Calculated properties

crystal	space group	system	functional	result	experiment
CrHf6Sn2	P-62m, #189	-	PBEsol	electronic density of states near the Fermi level (within about 0.2 eV) 0.857 states/eV per atom	-
Co3Pt2	P-3m1, #164	(0001)-plane biaxial strain: +1.5%, cell clamped out of plane	SOGGA11	electronic density of states near the Fermi level (within about 0.2 eV) 1.138 states/eV per atom; spin polarization near EF -41.18 %; max. atomic spin moment ms 1.889 μ_B; strain energy Es 8.989 meV per atom; mean biaxial stress (tension positive) 7.336 GPa	-
Ag2IrBr6	R-3	on the lattice of Ag2IrCl6	HSE06+D3(BJ)	electronic density of states near the Fermi level (within about 0.2 eV) 0.604 states/eV per atom	-
Mo2As3	C2/m	+2% uniaxial strain along [001], other dimensions held	HSE06	electronic density of states near the Fermi level (within about 0.2 eV) 0.243 states/eV per atom	-
PbSc4Te3	Pm-3m, #221	-	r2SCAN	electronic density of states near the Fermi level (within about 0.2 eV) 0.504 states/eV per atom; G_Hill 38.17 GPa; VRH-averaged elastic modulus E 96.20 GPa; elastic constant C11 159.2 GPa; elastic constant C12 20.72 GPa; elastic constant C44 25.03 GPa	-
C5CrMo2Zr2	R3m, #160	-	r²SCAN+rVV10	electronic density of states near the Fermi level (within about 0.2 eV) 0.238 states/eV per atom; spin polarization near EF 0.60 %; max. atomic spin moment ms 2.209 μ_B	-
Au2BiIn2	P3m1, #156	in the unit cell of Au2In2Sb	HLE17	electronic density of states near the Fermi level (within about 0.2 eV) 0.400 states/eV per atom	-
gupeiite (triiron silicide)	-	uniaxial strain ε = -2.4% along [001]	PBEsol	electronic density of states near the Fermi level (within about 0.2 eV) 0.940 states/eV per atom; average Fermi velocity 2.012 10⁵ m/s; spin polarization near EF 19.74 %; max. atomic spin moment ms 2.466 μ_B; strain energy Es 3.674 meV per atom; axial stress under uniaxial loading (tensile positive) -4.500 GPa	unstrained Fe3Si (Fm-3m): ordered moment 2.2 μB (for Fe)